First-principles data

Compound	Symmetry	System	Method	Remark	Electron affinity [eV]	observed
ScSe2	-	Y substituting for Sc in a sheet, 1 in 12	HISS	-	4.0	-
ScBi3O6	P21/c	(010) surface, 6.2 Å film	HSE12s	-	2.9	-
I₆Mg₂Mn	P3̄1m	free-standing 2D crystal, 2 layers	HSE06 hybrid DFT	-	2.8	-
BrI₂Na₃ (110)	I4/mmm	9.4 Å film	r2SCAN meta-GGA	-	1.7	-
Rb3BAs2	C2/c	(110) surface, 6.5 Å film	HSE06 hybrid DFT	-	1.4	-
In4GaAsSb4	Imm2	(010) surface, 9.0 Å film	HISS	-	3.9	-
Li5CuO4	P-1	(100) surface, 9.9 Å film	PBEsol+U+D3(BJ)	-	3.2	-
ScTe₃Y (010)	P2₁/m	6.3 Å film	HSE06 hybrid DFT	-	4.0	-
LaAt3	Cmcm	sheet, 1 layer	HSE06+D3(BJ)	-	3.4	-
CrLiSe₂	-	(112̄0) slab, about 7 Å thick ({110} on the underlying cubic axes)	r2SCAN meta-GGA	-	4.7	-
GeS	P3m1	free-standing 2D crystal, 3 layers	rVV10	doubtful	5.9	GeS (Pnma): electron affinity 4.11 eV (photoemission ionisation energy minus band gap)
BiSb₃Se₄Te₂	Cm	free-standing 2D crystal, 2 layers	r2SCAN+rVV10	doubtful	4.7	-
Cd₂Hg₂MgS₅ (100)	I4̄m2	8.3 Å film	r2SCAN meta-GGA	-	4.4	-
Y2Cu2O5	C2/m	(010) surface, 5.8 Å film	HISS	doubtful: this k-mesh is coarse for a metal	4.1	-
Ca₃N₃Ta (001)	Cmcm	10.2 Å film	DFT (PBEsol)	-	2.6	-
BaGaAlTe4	P4/nbm	(100) surface, 12.6 Å film	DFT-LDA	-	4.1	-